Formula	Space group	Theory	Mean atomic volume [Å³/atom]	observed
cubic KClO4	F-43m	r2SCAN meta-GGA	17.3	volume 17.37 Å³/atom (diffraction)
Y5In2O	Pnma, no. 62	r2SCAN meta-GGA	25.5	-
Pd2PtCu5	I4/mmm, no. 139	r2SCAN meta-GGA	12.9	-
Au3In2Bi2	C2/m, no. 12	r²SCAN+rVV10	24.6	-
FrVN2	Fd-3m	r2SCAN meta-GGA	18.4	-
Sr2Cu2FeAlO7	Ima2, no. 46	r²SCAN+U	12.4	-
V2MoZn	Cmmm	r2SCAN meta-GGA	14.3	-
In6Ga	C2/m, no. 12	r2SCAN meta-GGA	25.6	-
Sr2Au2Al	C2/c, no. 15	r2SCAN meta-GGA	26.4	-
KNd(NH2)4	C2/c, no. 15	r2SCAN meta-GGA	11.7	-
Ba4Zn2Ga	R-3m, no. 166	r2SCAN meta-GGA	39.1	-
Ni8GaSb2	C2/m, no. 12	r2SCAN meta-GGA	12.7	-